{"formula": "CuZn5Te6 (copper zinc telluride)", "sg": "P3m1, no. 156", "xc": "PET-OMat-S (machine-learned potential)", "lowest zone-center optical phonon frequency (negative if imaginary) [1/cm]": 20.96}
{"formula": "intermetallic NbW", "sg": "Cmmm, no. 65", "xc": "DFT-PBEsol", "DOS within ~0.2 eV of EF [states/eV per atom]": 0.611, "avg. Fermi velocity vF [10⁵ m/s]": 7.645}
{"formula": "AlInGa2O6 (aluminum indium gallium oxide)", "sg": "P-3m1, no. 164", "case": "ε_biax = -0.75% in the (10-10) plane", "xc": "DFT-PBEsol", "effective mass of electrons [m_0]": 0.23}
{"formula": "AuAlH4 (gold aluminum hydride)", "sg": "Cmmm, no. 65", "xc": "DFT (LDA)", "remark": "doubtful: it includes the strain energy of another functional's geometry", "E_form [eV/atom]": 0.1}
{"formula": "Sr2SnTiO6", "sg": "Fm-3m", "case": "-1.2% uniaxial strain along [110]", "xc": "rev-vdW-DF2", "calculated minimum direct band gap [eV]": 3.127}
{"formula": "intermetallic NbMn2Al", "sg": "Fm-3m, no. 225", "case": "ε_biax = +1% in the (001) plane", "xc": "DFT-PBE", "density ρ [g/cc]": 6.998, "avg. NN distance rNN [Å]": 2.607, "shortest Nb nearest-neighbour distance [Å]": 2.607, "largest Nb–ligand distance in the first coordination shell [Å]": 2.607, "ε⊥ (normal to the (001) plane) [%]": -0.919}
{"formula": "orthorhombic Ba2SiO4", "sg": "Pnma, no. 62", "xc": "rigid-ion Morse (force field)", "average volume per atom [Å3/atom]": 17, "experiment": "volume = 15.84 Å³/atom (diffraction)"}
{"formula": "Ti2GeSi", "sg": "P4/mmm, no. 123", "xc": "MACE-MPA-0 (machine-learned potential)", "average volume per atom [Å3/atom]": 15}